Computed values

crystal; space group; system; experimental value; method; remark; result
HfSeTe; No. 156; +3.6% strain along [112̄0], no Poisson relaxation; -; rVV10; -; "electronic DOS in a window of about ±0.2 eV centered on the Fermi energy 0.223 states/eV per atom; strain energy 8.694 meV/atom; longitudinal stress in uniaxial tension (+) or compression (−) 2.774 GPa"
ScZrIr₂; No. 65; -; -; MACE-MPA-0 (machine-learned potential); doubtful: it relaxed to a cell whose proportions differ from the given one's by over 8%; bulk modulus K 171 GPa
potassium nitrite; No. 44; -; KNO2 (Cm): volume 18.41 Å³/atom (diffraction); MACE-MPA-0 (machine-learned potential); -; average volume per atom 19.6 Å^3/atom
Zr3Nb2TiN6; P3m1; -; -; DFT (PBEsol); -; bulk modulus K 289 GPa
γ-silicon nitride; -; +2.4% axial strain in the [001] direction; unstrained Si3N4 (cubic spinel, Fd-3m): band gap 4.8 eV (powder, soft X-ray absorption and emission spectroscopy); M06; -; calculated VBM–CBM gap 5.53 eV
Ca2AgSn; Fm-3m; -; -; r2SCAN-L; -; "electronic DOS in a window of about ±0.2 eV centered on the Fermi energy 0.421 states/eV per atom; average band velocity magnitude at E_F 5.554 10⁵ m/s"
TaCr₂Mn; No. 216; -; -; HSE06 hybrid DFT; -; lowest optical phonon frequency at Γ (imaginary shown as negative) 208.9 cm^-1
Rb2AgCl7; I4/mmm; -; -; r2SCAN meta-GGA; -; highest Γ-point phonon frequency of the simulation cell 355.3 cm^-1
ZrIrAuIn; No. 216; -; -; TM; -; average volume per atom 18.1 Å^3/atom
Cs₂RbCdF₆; No. 12; -; -; DFT (PBEsol); -; lowest optical phonon frequency at Γ (imaginary shown as negative) 20.44 cm^-1
Cs₂AuI; No. 160; -; -; r2SCAN meta-GGA; -; lowest optical phonon frequency at Γ (imaginary shown as negative) 38.63 cm^-1
Sr2NiCuSb2; P-6m2; -; -; DFT-LDA; -; calculated VBM–CBM gap 0.00 eV